r2SCAN+rVV10 gives Cs₂Se₈U₃ in C2/m a m*_DOS (electrons) of 3.6 m₀, an effective density of states in the conduction band at 300 K of 1.7e+20 cm^-3, a separation between the lowest conduction band and the next one of the same spin of 0.33 eV, an energy of the opposite-spin conduction band minimum above the CBM of 0.35 eV, a hole effective mass of 1.3 m₀ and a m*_DOS,h of 2.8 m₀.

r2SCAN meta-GGA predicts that Ba2CuAu3Al4 in P-4m2 has an unscreened Drude plasma energy of 4.10 eV, a lowest bare plasma energy over all polarisations of 3.28 eV, a position of the lowest plasmon resonance of 10.98 eV, a −Re(ε)/Im(ε) at a wavelength of 633 nm of 0.58, a solar absorptance αs (opaque) of 34 % and a luminous transmittance T_lum for a 10 nm thin film of 28 %.

r2SCAN meta-GGA gives SiZr₈ in I4/mmm an absorptive part of the interband relative permittivity at 0.5 eV of 131, an absorptive part of the interband relative permittivity at 0.75 eV of 75, an absorptive part of the interband relative permittivity at 1 eV of 52, an absorptive part of the interband relative permittivity at 1.25 eV of 37, an absorptive part of the interband relative permittivity at 1.5 eV of 30 and an absorptive part of the interband relative permittivity at 2 eV of 19.

r2SCAN meta-GGA predicts that O₇Sb₂Sr₂ weberite has an elastic constant C44 of 95.7 GPa, an elastic constant C55 of 73.3 GPa and an elastic constant C66 of 108 GPa.

r2SCAN meta-GGA predicts that NpO₈S₂ in C2/m has an electron band mass of 11.00 m₀.

r2SCAN+rVV10 gives CaCl₄NaTl in Imma an E_form of -2.11 eV atom⁻¹.

r2SCAN+U gives MnO₄Sb₂ in P4₂/mbc a maximum spin moment within an atomic sphere of 4.21 μ_B and an energy of the most stable non-altermagnetic spin configuration with respect to the most stable altermagnetic one of -18 meV per magnetic atom. Experiment gives it an ordered moment of 4.32 μB (for Mn, 5 K, neutron powder diffraction).

r2SCAN+rVV10 gives AuTe₂Y in Ima2 a ratio of bulk modulus to shear modulus of 1.78, a compressional wave velocity of 3.29 km/s, a sound velocity vT (shear mode) of 1.86 km/s, a mean sound speed of 2.07 km/s, a Debye temperature of 205 K and a minimum lattice contribution to the thermal conductivity of 0.43 W/(m K).

r2SCAN+U predicts that CoMnO₆Sc₂ in P2₁/c has a magnetic moment of 0.60 Bohr magnetons per atom.

HSE06 hybrid DFT gives Li₃PuTe₆Y₂ in C2/m a calculated Eg of 1.57 eV.

r2SCAN meta-GGA predicts that InNiS₂ in Cc has a centroid of the occupied S 3p PDOS (EF = 0) of -4.94 eV.

r2SCAN meta-GGA predicts that Sc4Pd2PtZn in R-3m (remark: metallic, and in good metals electrons carry most of the heat) has a ratio of bulk modulus to shear modulus of 3.29, a compressional wave velocity of 4.64 km/s, a sound velocity vT (shear mode) of 2.16 km/s, a mean sound speed of 2.43 km/s, a Debye temperature of 276 K and a minimum lattice contribution to the thermal conductivity of 0.73 W/(m K).

r2SCAN meta-GGA gives Cu₅Si in Amm2 a real part of the dielectric constant at a wavelength of 633 nm of -14 and an imaginary part of the relative permittivity at 633 nm of 18.

r2SCAN + SOC predicts that C₇H₆BNO₂ in Fdd2 has a valence-band spin splitting Δv of 0.00 meV and a spin splitting ΔCB of 0.00 meV.

r2SCAN meta-GGA predicts that CaLaZn₄ in F4̄3m has a CIELAB lightness of 87, an a* of -2, a color parameter b* of 2 and a CIELAB chroma of 3.

r2SCAN meta-GGA gives CaNi₄Zn in P6̄m2 an absorptive part of the interband relative permittivity at 3 eV of 9.6 and an absorptive part of the interband relative permittivity at 5 eV of 5.9.

r2SCAN meta-GGA predicts that Cu₉LaSr₂ in R3̄m has an avg. Bader charge (Sr) of 1.21 e, an avg. Bader charge (La) of 1.47 e and an avg. Bader charge (Cu) of -0.43 e.

r2SCAN meta-GGA gives CuPd₄Ti in C2/m an optical reflectivity R at 450 nm of 65 %, an optical reflectivity R at 550 nm of 61 %, an optical reflectivity R at 633 nm of 60 % and an optical reflectivity R at 650 nm of 60 %.

r2SCAN+U predicts that NiO₆SbSr₂ in I4/m has a ratio of bulk modulus to shear modulus of 2.03, a compressional wave velocity of 6.18 km/s, a sound velocity vT (shear mode) of 3.37 km/s, a mean sound speed of 3.76 km/s, a Debye temperature of 487 K and a minimum lattice contribution to the thermal conductivity of 1.4 W/(m K).

r2SCAN meta-GGA predicts that Sc2CoZn in P4/mmm has a ρλ product along the least favorable axis of 27.7 ×10⁻¹⁶ Ω m².

r2SCAN meta-GGA gives UFeSi in Pnma a plasma energy ħω_p of 2.49 eV, a root mean square (RMS) electron velocity on the Fermi surface of 2.38 ×10⁵ m/s, a ρ0 × λ of 21.3 ×10⁻¹⁶ Ω m², a minimum plasma frequency of 2.21 eV, a maximum plasma frequency of 2.65 eV and a resistivity scaling figure of merit ρλ for the best axis of 19.7 ×10⁻¹⁶ Ω m².

r2SCAN+U+rVV10 predicts that Cl₈MnTl₆ in Fm3̄m has an E_form of -1.21 eV atom⁻¹.

r2SCAN meta-GGA predicts that Ga₄NaNdS₈ in Fddd has a ΔE(VB1–VB2) of 0.00 eV.

r2SCAN meta-GGA predicts that AlHO₅S in C2/c has a 3p orbital population per Al atom (occupied states) of 0.8, a DOS-weighted average of E − E_VBM over occupied Al 3p states of -6.05 eV, a 1s orbital population per H atom (occupied states) of 0.3, a DOS-weighted average of E − E_VBM over occupied H 1s states of -5.49 eV, a 3p orbital population per S atom (occupied states) of 1.2 and a DOS-weighted average of E − E_VBM over occupied S 3p states of -6.86 eV.

r2SCAN meta-GGA predicts that MnAu8In2 in Immm has a normalized volume derivative of the magnetic moment, (V/M)(dM/dV) of 0.18 and an incompressibility K of 120 GPa.

HSE06 hybrid DFT gives Ac₂MgMnS₅ in Cmc2₁ a calculated Eg of 2.19 eV.

r2SCAN meta-GGA predicts that Ca3MgCu3 in P21/m has an avg. Bader charge (Ca) of 1.18 e, an avg. Bader charge (Mg) of 1.22 e and an avg. Bader charge (Cu) of -1.59 e.

r2SCAN+rVV10 predicts that C9H13ClCuN2O3 in P21 has a 2p orbital population per C atom (occupied states) of 2.7, a DOS-weighted average of E − E_VBM over occupied C 2p states of -5.58 eV, a 2p orbital population per O atom (occupied states) of 4.8, a DOS-weighted average of E − E_VBM over occupied O 2p states of -4.55 eV, a 3p orbital population per Cl atom (occupied states) of 5.7 and a DOS-weighted average of E − E_VBM over occupied Cl 3p states of -2.03 eV.

r2SCAN meta-GGA gives BaGeO₄Sr in P2₁/m a calculated Eg of 4.51 eV.

r2SCAN meta-GGA predicts that La₄Pt₃Sn in Pmm2 has a zz component of the Sn electric-field-gradient tensor in its principal axis system of -7.60 ×10²¹ V/m² and an asymmetry parameter of the electric field gradient at Sn of 0.14.

r2SCAN meta-GGA predicts that CdGaSm in P6̄2m has an unscreened Drude plasma energy of 1.53 eV, a lowest bare plasma energy over all polarisations of 1.09 eV, a position of the lowest plasmon resonance of 12.24 eV, a solar absorptance αs (opaque) of 43 %, a luminous transmittance T_lum for a 10 nm thin film of 16 % and a hyperbolic spectral bandwidth Δ(ħω) of 0.00 eV.

r2SCAN+rVV10 predicts that the 121Sb Mössbauer spectrum of RbS₄SbSr in P2₁/m has a Sb isomer shift relative to InSb of 3.01 mm/s, a nuclear quadrupole coupling constant of antimony of 1.06 mm/s, a zz component of the Sb electric-field-gradient tensor in its principal axis system of -2.41 ×10²¹ V/m² and an asymmetry parameter of the electric field gradient at Sb of 0.38.